First-principles data

Au$_{3}$In (#139) by MACE-MPA-0 (machine-learned potential) => volume 19 Å³ per atom [experiment: Au3In (Pmmn): volume 17.98 Å³/atom (diffraction)]
Pt3Rh2Al (Cmmm), on the lattice of Pt3Cu2Al by vdW-DF-cx => calculated band gap 0.0 eV
Ti$_{2}$AuNiCu$_{2}$In$_{2}$ (#115) by BLYP => density of states within about 0.2 eV of the Fermi level 0.341 states/eV per atom
Ga$_{7}$As$_{4}$Sb$_{3}$ (#146) by SevenNet-l3i5 (machine-learned potential) => volume 26 Å³ per atom
HgGa$_{2}$S$_{2}$Se$_{2}$ (#1) by HSE06 => calculated smallest direct gap 2.197 eV, hole mass (harmonic mean over directions) 0.406 m_e
RbKCo$_{4}$Te$_{4}$ (#12), spins alternating (110) planes by PBEsol => volume 23 Å³ per atom
CuBiW$_{2}$O$_{8}$ (#1), at 5 GPa by evGW0@PBEsol => calculated smallest direct gap 2.154 eV [experiment: CuBiW2O8 (P1) at ambient pressure: smallest direct gap 1.95 eV (powder, optical absorption)]
PdSn (#62) by r²SCAN => calculated band gap 0.0 eV [experiment: band gap 0 eV (B31, a metal, no gap)]
Ga$_{2}$SnTe (#122), +3% uniaxial strain along [100] by HSE06 => calculated smallest direct gap 0.462 eV
FeAg3C6N6 (P-31m) by mBEEF => net moment 0.1 μB per atom
LuAuSSe (#12) by AM05 (remark: doubtful: it includes the strain energy of another functional's geometry) => energy of formation -1.1 eV per atom
In4NP2As (Pm), -1% biaxial strain in the (100) plane by SG4 => energy relative to the unstrained cell 2.193 meV/atom, mean in-plane stress, positive in tension -1.468 GPa
PbGe$_{3}$Te$_{4}$ (#6) by HSE06 => energy of formation -0.1 eV per atom
Hf3TiSe8, sheet by r²SCAN => lattice constant a 3.729 Å, lattice constant b 12.90 Å, mean distance to the nearest neighbour 2.628 Å, height between the outermost atoms 3.156 Å
W$_{3}$SiC (#63) by r2SCAN-L (remark: doubtful: it includes the strain energy of another functional's geometry) => energy of formation 0.1 eV per atom
Pb2Zn2SeTe3 (P-4m2), at 6 GPa by r²SCAN => reflectance at 589 nm 39.67 %, refractive index at 589 nm 3.989, extinction coefficient at 589 nm 1.247, refractive index at 193 nm 1.404, extinction coefficient at 193 nm 2.010
Mo$_{3}$VS$_{8}$ (#187) by LDA => density of states within about 0.4 eV of the Fermi level 0.231 states/eV per atom, largest spin moment on one atom 0.009 μB
MnAl (P4/mmm), -2.25% uniaxial strain along [001] by PBEsol+DMFT => calculated band gap 0.0 eV
BaPdPt$_{2}$O$_{6}$ (#65) by MACE-MPA-0 (machine-learned potential) => volume 13 Å³ per atom
C$_{2}$F$_{3}$N (#36), at 3 GPa by LDA (remark: doubtful) => hole mass (harmonic mean over directions) 4.142 m_e
Sc$_{3}$RhIr$_{2}$Ge$_{3}$ (#38) by PBEsol+DMFT => largest lasting moment of a d shell in the paramagnet 0.000 μB, largest instantaneous moment of a d shell 1.191 μB, mass enhancement of the quasiparticles 1.015
MgHgSi$_{2}$As$_{4}$ (#42) by LDA (remark: doubtful: it includes the strain energy of another functional's geometry) => energy relative to the I-4 order 81.27 meV/atom
Mg3AuAg2 (P4/mmm) by r²SCAN => reflectance at 589 nm 77.14 %, refractive index at 589 nm 1.827, extinction coefficient at 589 nm 4.897, refractive index at 193 nm 0.715, extinction coefficient at 193 nm 1.363
RbYbSe$_{2}$ (#166) by OFR2 (remark: 4f levels left out) => calculated band gap 2.1 eV
HfNbGaC (Pm) by PBEsol => density of states within about 0.2 eV of the Fermi level 0.393 states/eV per atom
HoAs$_{2}$O$_{4}$I (#123) by MACE-MPA-0 (machine-learned potential) => volume 15 Å³ per atom
ZnGa$_{2}$GeN$_{4}$ (#121) by HSE06 => volume 11 Å³ per atom
Co$_{3}$Ni$_{2}$ (#123), +0.75% biaxial strain in the (110) plane by MEAM (force field) => volume 11 Å³ per atom
Ba$_{2}$NiPtO$_{6}$ (#156) by PBEsol => shear modulus (Hill average) 21.93 GPa, Young's modulus (Hill average) 59.71 GPa, elastic constant C11 137.5 GPa, elastic constant C12 50.31 GPa, elastic constant C13 22.47 GPa
PbGe$_{2}$Si$_{5}$ (#25), -1.2% uniaxial strain along [001] by r²SCAN => longest distance from Pb to its first shell of neighbours 2.599 Å, mean transverse strain 0.329 %
Rb$_{2}$BaCd$_{2}$S$_{4}$ (#12) by r²SCAN => volume 31 Å³ per atom
NaMg$_{3}$CdP$_{3}$ (#25) by r²SCAN => volume 23 Å³ per atom